Simulation summary

YSc5N6 (C2/m)
functional: PET-OMat-S (machine-learned potential)
shear modulus (Hill average): 141.2 GPa
Young's modulus (Hill average): 337.1 GPa
Poisson's ratio (Hill average): 0.194
longitudinal speed of sound in a polycrystal: 9.033 km/s
transverse speed of sound in a polycrystal: 5.566 km/s
elastic Debye temperature: 796.9 K

WC-type TaN, (11-20) surface, film 8.9 angstroms in thickness
functional: PET-OMAD-S (machine-learned potential)
surface energy: 3.04 J/m²

InAlAsSb (R3m), P substituting for As, 1 in 7
functional: DFT-PBEsol
density of states within about 0.4 eV of the Fermi level: 0.072 states/eV per atom

Hf1 S2 Se2 Zr1 (P3m1, no. 156), chlorine on the sulfur site (Cl_S) (next to 3 Hf), on 1 of 8 sublattice sites
functional: PBE+D3(BJ)
substitution energy: 0.03 eV

CsVBr3 (P63/mmc)
functional: SevenNet-l3i5 (machine-learned potential)
remark: not the ground state
formation energy: -1.35 eV per atom

magnesium copper gold fluoride Mg2CuAuF6 (Fm-3m, no. 225)
functional: PET-MAD-S 1.6 (machine-learned potential)
elastic Debye temperature: 374.3 K

intermetallic TiWTa4Al18 (Cmmm, no. 65), neutral vacancy on the aluminum sublattice (V_Al) (next to 8 Al, 2 Ta, 1 Ti and 1 W), vs. pure elements, 48 atoms/cell
functional: MACE-MPA-0 (machine-learned potential)
formation energy: 2.01 eV

2H-MoTe2
functional: rev-vdW-DF2
formation energy: -0.17 eV per atom
lab value: MoTe2 (P21/m): formation enthalpy = -84 kJ/mol (powder, 298.15 K, quoted from O'Hare and Hope)

intermetallic Li3Cd (Fm-3m, no. 225), (110) surface, film 7.0 angstroms in thickness
functional: PBEsol+D3
work function: 3.49 eV

As1 Ga5 Sb4 (I-4, no. 82)
functional: DFT-PBEsol
lattice constant a: 9.516 Å
lattice constant c: 6.021 Å
density: 5.547 g/cm³
mean distance to the nearest neighbour: 2.554 Å
shortest distance between two atoms: 2.473 Å

Co2NiSi6 (P-3m1), Al substituting for Co, 12.5% Al
functional: DFT-PBEsol
lattice constant a: 3.798 Å
lattice constant c: 9.326 Å
mean distance from the doped site to its 8 nearest neighbours: 2.478 Å
change in volume per atom: 2.788 %

Al2PAs (R3m)
functional: PBE0
calculated band gap: 2.78 eV

SnSi4C5 (I-4), neutral C-on-Si antisite, 40-atom cell
functional: mBJ
calculated widest gap near the Fermi level: 2.478 eV
calculated gap between filled and empty levels: 2.478 eV

S2 Si1 (P2_1/c, no. 14), atomically thin sheet, 1L
functional: DFT (LDA)
calculated smallest direct gap: 3.309 eV

CuPt-type InAlP2, (11-20) surface, film 4.0 angstroms in thickness
functional: DFT-PBEsol
ionization potential: 5.74 eV

tantalum germanide Ta5Ge3 (I4/mcm, no. 140)
functional: LAK
density of states within about 0.4 eV of the Fermi level: 0.337 states/eV per atom

O5 Sc1 Si1 Y1 (C2, no. 5), neutral vacancy on the oxygen sublattice (V_O) (site 2 of 10), vs. pure elements, 32 atoms/cell
functional: MACE-MPA-0 (machine-learned potential)
formation energy: 6.84 eV

tantalum niobium carbide Ta2NbC3 (P-3m1, no. 164), (10-10) surface, film 5.5 angstroms in thickness
functional: DFT-r2SCAN
work function: 4.25 eV

intermetallic W2Mo (P-3m1, no. 164), (10-10) surface, film 11.6 angstroms in thickness
functional: DFT (LDA)
remark: doubtful: it includes the strain energy of another functional's geometry
surface energy: 4.00 J/m²

C1 Ge1 Si2 (R3m, no. 160), (11-20) surface, film 5.3 angstroms in thickness
functional: DFT-PBE
work function: 4.97 eV

Zr2SnMoTe8 (P2/m)
functional: HSE03
remark: not the ground state
calculated band gap: 0.00 eV

FeSb (P63/mmc)
functional: DFT-PBE
lattice constant a: 4.045 Å
lattice constant c: 5.004 Å
density: 8.317 g/cm³
mean distance to the nearest neighbour: 2.576 Å
shortest distance between two atoms: 2.502 Å
lab value: a = 4.06 Å (hexagonal, X-ray diffraction), density = 8.05 g/cm³ (hexagonal, X-ray diffraction)

Ge1 Mg1 O6 Ti2 (R3, no. 146)
functional: DFT-r2SCAN
remark: doubtful: it includes the strain energy of another functional's geometry
formation energy: -2.77 eV per atom

Hg6 S1 Se2 Te3 (P3m1, no. 156), neutral vacancy on the selenium sublattice (V_Se) (site 2 of 2), simulation box of 36 atoms
functional: PBEsol+D3(BJ)
remark: doubtful
net spin moment of the cell: 0.000 μB

O2 Si1 (P6_222, no. 180)
functional: HSE03
calculated band gap: 7.22 eV
lab value: O2 Si1 (phase not stated): band gap = 9.0 eV (indirect)

wurtzite GaN (P63mc), (10-10) surface, 5.5 Å film
functional: WC
calculated band gap: 1.76 eV
lab value: bulk GaN (P63mc): band gap = 3.34 eV

aluminum tantalum oxide AlTaO4 (C2/m, no. 12), (100) surface, film 5.8 angstroms in thickness
functional: MACE-MPA-0+D3(BJ) (machine-learned potential)
surface energy: 0.86 J/m²

In4 S3 Te1, atomically thin sheet
functional: MACE-MPA-0 (machine-learned potential)
energy of mixing from InS and InTe as such sheets: 15.82 meV/atom

3R-MoSe2, atomically thin sheet, 1L
functional: SCAN
ionization potential: 5.53 eV

hexagonal LaCl3, (0001) surface, film 8.7 angstroms in thickness
functional: DFT-PBE
surface energy: 0.27 J/m²

monoclinic HfO2 (P2_1/c, no. 14), (001) surface, film 10.5 angstroms in thickness
functional: r2SCAN+D3(BJ)
ionization potential: 7.49 eV

magnesium zinc fluoride MgZnF4 (Cmmm, no. 65), neutral vacancy on the zinc sublattice (V_Zn), biaxial ε_∥ = -2% on (001) ≡ {001}_tet, 24 atoms/cell
functional: DFT (LDA)
net spin moment of the cell: 2 μB
largest spin moment on one atom: 0.309 μB